Simulation summary

| crystal | space group | case | theory | remark | theoretical band gap [eV] | measured |
|---|---|---|---|---|---|---|
| Nb3In | No. 223 | - | HSEsol | - | 0.0 | band gap = 0 eV (a metal, no gap) |
| Ge3Si4C3 | No. 160 | at 6 GPa | DFT (PBEsol) | - | 0.0 | - |
| BWO (Bi2WO6) | No. 12 | -4.5% uniaxial strain along [010], other dimensions held | DFT (PBEsol) | - | 1.9 | - |
| Ti3VCrN5 | R3m | +2% biaxial strain in the (0001) plane | HSE06 hybrid DFT | - | 0.0 | - |
| SbGaN2 | No. 156 | at 3 GPa | r2SCAN meta-GGA | doubtful: the gap is so narrow that the bands may be crossed or inverted | 0.0 | - |
| VHf2SeS5 | No. 8 | - | r2SCAN+rVV10 | doubtful: the gap is so narrow that the bands may be crossed or inverted | 0.1 | - |
| monoclinic AgCNS | - | - | r2SCAN meta-GGA | - | 2.7 | AgCNS (C2/c): band gap = 3.4 eV (powder, nanostructure, diffuse reflectance) |
| LiCu2TaSeS3 | No. 44 | - | AM05 | - | 1.8 | - |